Q: What does GW (G0W0@PBE) give for TiSnO4 (space group I-4m2) (1 + 1 superlattice)?
A: The theoretical E_gap is 4.09 eV.

Task: estimate the HSE06@PBE result for CsSnBrCl₂ perovskite (space group P4/mmm).
Answer: theoretical E_gap 1.07 eV
Experimentally, CsSnBrCl2 (alloy, Pm-3m) has a band gap of 2.42 eV (diffuse reflectance).

Q: What does HSEsol give for ordered LiBr₀.₅Cl₀.₅ (space group R3̄m) (4 + 4 superlattice)?
A: The theoretical E_gap is 6.04 eV.

Q: What does DFT (PBEsol) give for the Ca-La-Pb-Sn compound CaLaPbSn₅ (space group Pmm2) (1 + 1 superlattice)?
A: The theoretical E_gap is 0.00 eV.

Task: estimate the LAK result for Cs2Ca2Br3Cl3 (space group P-6m2) (1 + 1 superlattice).
Answer: theoretical E_gap 4.94 eV

Task: estimate the DFT-LDA result for NiPtAg2Cu4 (space group P4/mmm) (1 + 1 superlattice).
Answer: theoretical E_gap 0.00 eV

Task: estimate the DFT (PBE) result for SnPbGeSi (space group Pmm2) (3 + 3 superlattice).
Answer: theoretical E_gap 0.00 eV

Task: estimate the DFT (PBEsol) result for lithium copper mercury antimonide (Li₂CuHgSb₂) (space group P3m1) (1 + 1 superlattice).
Answer: theoretical E_gap 0.00 eV

Task: estimate the DFT (PBEsol) result for the Ag-Pd compound AgPd (space group P3m1) (4 + 4 superlattice).
Answer: theoretical E_gap 0.00 eV

Q: What does GW (G0W0@PBE) give for MgAgAs-type TiPtGe?
A: The theoretical E_gap is 1.31 eV.

Q: What does DFT (PBE) give for BaSrTi2O6 (space group Fm-3m) (1 + 1 superlattice)?
A: The theoretical E_gap is 1.80 eV.
Measurements on Ba0.5Sr0.5TiO3 (alloy, Pm-3m) find an optical gap of 3.2 eV (film, spin-coated at 8000 rpm on Si(100), annealed 850 C, reflectance Tauc plot).

Task: estimate the B3LYP+D3(BJ)-ATM result for scandium oxide (Sc₂O₃) (space group P3̄m1).
Answer: theoretical E_gap 5.41 eV
Measurements on Sc2O3 (Ia-3) find a band gap of 6.3 eV.

Q: What does GW (G0W0@PBE) give for CdI2-type HfS₂?
A: The theoretical E_gap is 1.64 eV.
Measurements on HfS2 (P-3m1) find a band gap of 2.0 eV (1T layered).

Q: What does AM05 give for Au₂Ni₂Pd₂InGe (space group P3m1) (1 + 1 superlattice)?
A: The theoretical E_gap is 0.00 eV.

Task: estimate the DFT (PBEsol) result for cobalt copper gallium arsenide (CoCuGaAs) (space group Pmn2₁).
Answer: theoretical E_gap 0.00 eV

Q: What does PBEsol+D3(BJ)+SOC give for ordered Mg₀.₅Hg₀.₅Te (space group P3m1) (remark: doubtful: the gap is so narrow that the bands may be crossed or inverted)?
A: The theoretical E_gap is 0.07 eV.

Q: What does rSCAN give for TiPdPtNiSi₄ (space group Pm) (1 + 1 superlattice)?
A: The theoretical E_gap is 0.00 eV.

Q: What does HSE06@PBE give for a sheet of InGaS2 (two layers, turned 180°, S over In)?
A: The theoretical E_gap is 2.29 eV.

Q: What does GW (G0W0@PBE) give for Ti₂PdPtGeSi (space group Pmm2) (1 + 1 superlattice)?
A: The theoretical E_gap is 1.13 eV.

Task: estimate the r2SCAN meta-GGA result for ordered Hf₀.₂₅Zr₀.₂₅Ti₀.₅Si (space group P1̄) (2 + 2 superlattice).
Answer: theoretical E_gap 0.00 eV

Task: estimate the r2SCAN+D3(BJ) result for hafnium chloride (HfCl₄) (space group P2/c).
Answer: theoretical E_gap 4.38 eV

Q: What does PBE0 give for ordered HgS₀.₅Se₀.₅ (space group P3m1) (remark: doubtful: the k-mesh, or the interpolation on it, may be too coarse)?
A: The theoretical E_gap is 0.52 eV.

Task: estimate the rVV10 result for a sheet of LuTlPI.
Answer: theoretical E_gap 2.19 eV

Q: What does DFT (PBEsol) give for ordered Al₀.₂₅In₀.₂₅Ga₀.₅Sb (space group P222₁) (2 + 2 superlattice)?
A: The theoretical E_gap is 0.00 eV.